## GeSi (Cm), +3% [100] uniaxial strain, lateral dimensions fixed
GFN1-xTB (tight binding) results
theoretical direct band gap: 0.338 eV

## stishovite (SiO2) (P42/mnm), at 1.5 GPa
LDA results
theoretical direct band gap: 5.129 eV
measured: SiO2 (P42/mnm) at ambient pressure: optical gap 8.75 eV (single crystal, 290 K, optical absorption threshold)

## AlN<sub>3</sub>Sc<sub>2</sub> (I4/mmm), +2.4% (110) biaxial strain, out-of-plane dimension fixed
rev-vdW-DF2 results
theoretical direct band gap: 0.506 eV

## Cd<sub>3</sub>SeTe<sub>2</sub> (P3m1)
B3PW91 results
theoretical direct band gap: 1.256 eV

## hexagonal GST-225, -2% [11-20] uniaxial strain
optB88-vdW results
theoretical direct band gap: 0.394 eV
measured: unstrained Ge2Sb2Te5 (hexagonal, P-3m1): optical gap 0.5 eV

## Mo<sub>3</sub>O<sub>12</sub>W, 2D form, +2% in-plane uniaxial strain perpendicular to the shortest lattice vector, other dimensions fixed
HSEsol results
theoretical direct band gap: 1.886 eV

## 6H-SiC (P63mc)
WC results
theoretical direct band gap: 3.051 eV
measured: SiC (cubic, F-43m): smallest direct gap 6.0 eV (300 K)

## 2H-molybdenum(IV) telluride
GW (G0W0@PBE) results
theoretical direct band gap: 1.298 eV
measured: smallest direct gap 1.03 eV (room-temperature photoluminescence)

## InSb<sub>3</sub>Se<sub>3</sub>Te<sub>3</sub> (R3m)
PBE0 results
theoretical direct band gap: 1.184 eV

## CdHgZn2S4 (Cm), -3.6% biaxial strain in the (010) plane, other dimensions held
PBE0@PBE results
theoretical direct band gap: 2.776 eV

## lead zirconate titanate 50/50 (Pb<sub>2</sub>ZrTiO<sub>6</sub>) (P4mm)
PW91 results
theoretical direct band gap: 2.822 eV

## Ag<sub>6</sub>ClHS<sub>2</sub> (C2)
PBEsol results
theoretical direct band gap: 1.317 eV

## CsLiO (P6<sub>3</sub>/mmc)
LDA results
theoretical direct band gap: 1.901 eV

## zinc-blende ZnS, -3.6% (001) biaxial strain, out-of-plane dimension fixed
LDA results
theoretical direct band gap: 2.348 eV
measured: unstrained ZnS (sphalerite, F-43m): band gap 3.7 eV (0 K)

## BaGa<sub>4</sub>SrTe<sub>8</sub> (C2), +1.5% [001] uniaxial strain, lateral dimensions fixed
HSE06@PBE results
theoretical direct band gap: 1.274 eV

## Ba<sub>2</sub>O<sub>6</sub>SnTi (P4mm), -1% (001) biaxial strain
HSEsol results
theoretical direct band gap: 4.421 eV

## GeSb<sub>2</sub>Se<sub>4</sub>, 2D form
HSE06@PBE results
theoretical direct band gap: 0.763 eV

## Br<sub>6</sub>CdCs<sub>2</sub>Pb (Fm-3m), +1% (001) biaxial strain
PBE+D3(BJ) results
theoretical direct band gap: 2.452 eV

## AsO<sub>6</sub>PbSb (P-31c), +2.4% (0001) biaxial strain
HSE06@PBE results
theoretical direct band gap: 3.151 eV

## magnesium silicon nitride (MgSiN<sub>2</sub>) (P3m1)
GW (G0W0@PBE) results
theoretical direct band gap: 3.030 eV
measured: MgSiN2 (Pna21): smallest direct gap 6.35 eV (film, optical transmittance)

## KLiNb<sub>2</sub>O<sub>6</sub> (R32)
PBE results
theoretical direct band gap: 2.010 eV

## MoSe<sub>2</sub>Te<sub>2</sub>W (P3m1), under 0.5 GPa
HSE06@PBE results
theoretical direct band gap: 1.783 eV

## Mo<sub>2</sub>S<sub>3</sub>Se (P3m1), sheared by +2.4% between the [11-20] and [0001] axes
HSE06@PBE results
theoretical direct band gap: 1.963 eV

## MgO<sub>2</sub>Zn (R-3m), +3% [11-20] uniaxial strain
PBE0 results
theoretical direct band gap: 4.678 eV
measured: MgO2Zn (alloy, P63mc): band gap 4.5 eV (film)